Computed values

According to r2SCAN+rVV10, Ni₃SiSe in No. 11 has a V/N of 13.4 Å³/atom.

At the DFT (PBE) level, Zn₂Cu₅Tb₂ in No. 36 (ISPIN = 1) shows a mass density of 8.75 g/cm^3 and a DOS at the Fermi level of 0.61 per eV per atom.

At the r2SCAN+rVV10 level, Ta₂HfCuS₆ in No. 193 shows a mass density of 7.41 g/cm^3, an energy relative to competing phases of 102 meV/atom, an E_coh of 5.80 eV per atom and a DOS at the Fermi level of 0.57 per eV per atom.

At the r2SCAN+rVV10 level, CuNa₂As in No. 194 shows a V/N of 19.2 Å³/atom.

According to DFT (r2SCAN), ClF5 in Cmc21 has a mass density of 2.48 g/cm^3, an energy relative to competing phases of -202 meV/atom and an E_coh of 1.61 eV per atom.

According to r2SCAN+rVV10, Au₃TlS₂ in No. 166 has a formation enthalpy of -0.15 eV per atom.

In experiments on BiTlP2S6 (P21), the volume is 23.81 Å³/atom (273 K, diffraction). At the r2SCAN+rVV10 level, BiTlP₂S₆ in No. 4 shows a V/N of 23.8 Å³/atom.

At the r2SCAN+U level, RuCoBa₂O₆ in No. 164 shows a net magnetic moment μ of 0.00 μB per atom.

As measured, Ag2TeS3 (Cc) has a volume of 22.90 Å³/atom (diffraction). According to r2SCAN+rVV10, Ag₂TeS₃ in No. 2 has a V/N of 21.5 Å³/atom.

According to r2SCAN+U, MnRb₂Cl₅ in No. 36 has a formation enthalpy of -1.80 eV per atom.

At the r2SCAN+rVV10 level, YKS₂ in No. 166 shows a net magnetic moment μ of 0.00 μB per atom.

At the r2SCAN+U level, CrHgF₅ in No. 15 shows a theoretical Eg^dir of 2.31 eV.

At the DFT (PBE) level, Pt₅W₄Mg in No. 83 shows a mass density of 18.28 g/cm^3, an energy relative to competing phases of 123 meV/atom, an E_coh of 6.53 eV per atom and a DOS at the Fermi level of 0.54 per eV per atom.

At the r2SCAN+rVV10 level, Mg₃SiTe in No. 129 shows a net magnetic moment μ of 0.00 μB per atom.

At the DFT (PBE) level, Zn₂CuCa₂P₃ in No. 194 shows a net magnetic moment μ of 0.00 μB per atom.

At the DFT (r2SCAN) level, Mn₄TlAsS₃ in No. 38 shows a mass density of 4.40 g/cm^3, an energy relative to competing phases of 66 meV/atom and an E_coh of 3.75 eV per atom.

According to HSEsol, BeAgP in No. 129 has a theoretical bandgap energy of 1.48 eV.

At the r2SCAN+U level, Ni₃Zn₂TeO₈ in No. 166 shows a V/N of 10.9 Å³/atom.

At the DFT (r2SCAN) level, Zn₄Pt₃Rh in No. 123 shows a V/N of 13.9 Å³/atom.

According to DFT (PBE), ZrHf₂O₆ in No. 136 has a V/N of 12.9 Å³/atom.

In experiments on CsCu3O2 (P-3m1), the volume is 21.65 Å³/atom (diffraction). At the r2SCAN+rVV10 level, CsCu3O2 in P-3m1 shows a V/N of 20.1 Å³/atom.

At the hybrid DFT (HSE06) level, CrCd₃Te₄ in No. 121 shows a theoretical bandgap energy of 0.00 eV.

At the r2SCAN+U level, CaScMoO4 in Imma shows a V/N of 13.5 Å³/atom.

At the r2SCAN+rVV10, by a search for non-collinear orders level, Mn5FeAl2 in P-4m2 shows a total magnetization from a noncollinear calculation of 3.92 μB per formula unit.

According to RPBE, BiCuOTe in P4/nmm (compare: mixture) has a V0 (RPBE) of 20.71 Å³/atom and an energy of formation E_f at the RPBE level of -0.468 eV per atom.

At the DFT (PBE) level, MnCr in No. 221 shows a theoretical bandgap energy of 0.00 eV.

When CdBiO2I (alloy, I4/mmm) is measured, the band gap is 2.52 eV (nanostructure, optical absorption edge). At the hybrid DFT (HSE06) level, CdBiO₂I in No. 11 shows a theoretical Eg^dir of 3.43 eV.

At the DFT (r2SCAN) level, LiTe in No. 194 shows a V/N of 25.9 Å³/atom.

At the DFT (PBE) level, PtCoFe in No. 44 shows a net magnetic moment μ of 1.64 μB per atom.

At the PBE0 level, SnZnF₆ in No. 148 shows a theoretical bandgap energy of 7.11 eV.

At the r2SCAN+U level, UCoO₃ in No. 62 shows a V/N of 11.9 Å³/atom.

At the DFT (r2SCAN) level, MgBeO2 in Pna21 shows a B0 of 167 GPa.